Computed values

LAK run on Mg3VO4 (Pm-3m), Cr substituting for V, 1 in 4 (remark: doubtful: the run may have ended in a false, metastable or unconverged electronic or spin state) finished: maximum spin magnetic moment on a single atom = 2.583 μB
BEEF-vdW run on La2MoO6 (I4_1/acd) finished: calculated widest DOS gap near the Fermi level E_F = 2.775 eV, calculated HOMO-LUMO gap = 2.775 eV; vs measured: optical gap 3.65 eV (at an unstated temperature, by reflection spectroscopy, on a powder)
r2SCAN run on FeNbGe2 (P4/nmm) finished: bulk modulus K = 155 GPa
rSCAN run on Ti5Si3 (P63/mcm), Nb substituting for Ti (15-fold site), 10% Nb finished: density of electronic states g(E) within roughly 0.4 eV on either side of the Fermi level = 0.708 states/eV per atom
r2SCAN run on K2CuNiF6 (I4/mmm), Ba substituting for K, 1 in 6 (remark: doubtful: the cells may be in different spin or electronic states, so their differences needn't come from the stated change) finished: calculated widest DOS gap near the Fermi level E_F = 1.481 eV, calculated HOMO-LUMO gap = 0.000 eV
r2SCAN run on tetragonal Fe2B (I4/mcm), Sb substituting for Fe, 1 in 16 finished: length of lattice vector a = 5.152 Å, unit-cell parameter c = 4.283 Å, doped-site bond distance d_avg, averaged over the 15 nearest neighbours = 2.609 Å, volumetric strain based on volume per atom = 3.597 %
PBEsol run on Fe8Co2Ni5Pt (I-42m), middle dopant pair finished: density of electronic states g(E) within roughly 0.4 eV on either side of the Fermi level = 1.032 states/eV per atom, spin polarization near the Fermi level = -21.48 %, net spin magnetic moment per cell = 53.94 μB, maximum spin magnetic moment on a single atom = 2.630 μB, E_int of the pair (< 0 for attraction) = -0.049 eV
r2SCAN run on ZnAl (P4/mmm), (110) surface plane, film 9.9 angstroms in thickness finished: surface energy per unit area = 1.04 J m⁻²
r2SCAN+D3(BJ) run on BaBi2O4 (C2/m) finished: volume = 19.0 Å^3/atom
r2SCAN run on Ti4AgCu3Al4 (Amm2), neutral copper vacancy defect (Vac_{Cu}) (site 2 of 2), cell size N_atoms = 36 finished: density of electronic states g(E) within roughly 0.4 eV on either side of the Fermi level = 0.532 states/eV per atom, spin polarization near the Fermi level = -1.30 %, net spin magnetic moment per cell = 15.82 μB, maximum spin magnetic moment on a single atom = 1.225 μB
HSE06 run on LaYSbO2 (I4mm), (100) surface plane, film 5.9 angstroms in thickness finished: WF = 3.03 eV
HSE06 run on Nb4CrN5 (I4/m), (100) surface plane, film 10.3 angstroms in thickness finished: WF = 2.97 eV
BEEF-vdW run on Ba3Ni2O6 (I4/mmm), (101) surface plane, film 7.6 angstroms in thickness finished: density of electronic states g(E) within roughly 0.2 eV on either side of the Fermi level = 0.510 states/eV per atom, spin polarization near the Fermi level = -30.03 %, maximum spin magnetic moment on a single atom = 1.561 μB
LDA run on CaPdAlSi2 (I-4m2), (100) surface plane, film 8.1 angstroms in thickness finished: WF = 4.18 eV
WC run on Sr5Al6 (P-6m2), neutral strontium vacancy defect (Vac_{Sr}) (16-fold site), cell size N_atoms = 33 finished: density of electronic states g(E) within roughly 0.4 eV on either side of the Fermi level = 0.660 states/eV per atom
HSE06 run on MgAlInSnO6 (R3) finished: volume = 10.9 Å^3/atom
PBEsol run on NbPtAu (Cmcm), (001) surface plane, film 4.6 angstroms in thickness finished: calculated band gap = 0.00 eV
PBEsol run on Pt3Al (I4/mcm), silver-on-aluminum substitution (Ag_{Al}), 1 in every 8 substituted finished: ΔE_sub = 3.34 eV
PBEsol run on Cr3Mn3O8 (C2/m), neutral Mn vacancy (4-fold site), 28-atom cell (remark: not the ground state; doubtful: the moment doesn't fit the electron count, so bands are partly filled on this k-mesh) finished: net spin magnetic moment per cell = 38.89 μB, maximum spin magnetic moment on a single atom = 4.015 μB
LDA run on ordered In0.25Al0.75As (P3m1), (11-20) surface plane, film 8.2 angstroms in thickness finished: CBM depth below vacuum = 3.86 eV
PET-OMat-S (machine-learned potential) run on Ti2MoAl3 (Cmmm), (100) surface plane, film 6.1 angstroms in thickness finished: surface energy per unit area = 1.65 J m⁻²
BEEF-vdW run on Sr4AuN2I (R-3m) finished: calculated widest DOS gap near the Fermi level E_F = 0.834 eV, calculated HOMO-LUMO gap = 0.834 eV
HSE06 run on HfVGe (P4/nmm), (100) surface plane, film 14.6 angstroms in thickness finished: calculated band gap = 0.00 eV
PBEsol run on CdHg2Te3 (I-4m2), (100) surface plane, film 9.2 angstroms in thickness finished: CBM depth below vacuum = 4.19 eV
r2SCAN run on ScMo2In4 (I4/mmm) finished: density of electronic states g(E) within roughly 0.4 eV on either side of the Fermi level = 0.559 states/eV per atom, arithmetic mean of the Voigt and Reuss shear moduli = 45.23 GPa, Young's modulus E in the Hill approximation = 120.5 GPa, elastic constant C11 = 157.8 GPa, elastic constant C12 = 133.6 GPa, elastic constant C13 = 66.65 GPa
PBEsol run on Ta4Nb2C3 (P31m), neutral N interstitial, 27-atom cell finished: density of electronic states g(E) within roughly 0.4 eV on either side of the Fermi level = 0.339 states/eV per atom
PBEsol+SOC run on Ti2RhNiSb2 (R3m), (11-20) surface plane, film 4.2 angstroms in thickness finished: valence band maximum below the vacuum level = 4.23 eV
r2SCANh run on Na3PS4 (Pmn2_1) finished: calculated band gap = 4.00 eV; vs measured: Na3PS4 (P-421c): band gap 4.05 eV (powder, UV-vis diffuse reflectance)
r2SCAN run on ordered Ba0.5Sr0.5Au2 (Immm), (100) surface plane, film 9.5 angstroms in thickness finished: average nearest-neighbour interatomic distance = 2.942 Å, separation of the film's two opposite outermost atomic planes = 7.109 Å, min. internuclear distance = 2.715 Å
r2SCAN run on Zr3ZnO (Cmcm), (110) surface plane, film 12.9 angstroms in thickness finished: average nearest-neighbour interatomic distance = 2.341 Å, separation of the film's two opposite outermost atomic planes = 11.66 Å, min. internuclear distance = 2.120 Å
r2SCAN run on ordered Sc0.5Ga0.5N (C2/m), (010) surface plane, film 6.2 angstroms in thickness (remark: doubtful: the cells may differ in a second way, such as a distortion that only some of them made, so their differences needn't come from the stated change) finished: CBM depth below vacuum = 3.13 eV
SCAN+rVV10 run on NaC2O2 (P2_1/c), neutral sodium vacancy defect (Vac_{Na}), cell size N_atoms = 40 finished: net spin magnetic moment per cell = 1 μB, maximum spin magnetic moment on a single atom = 0.081 μB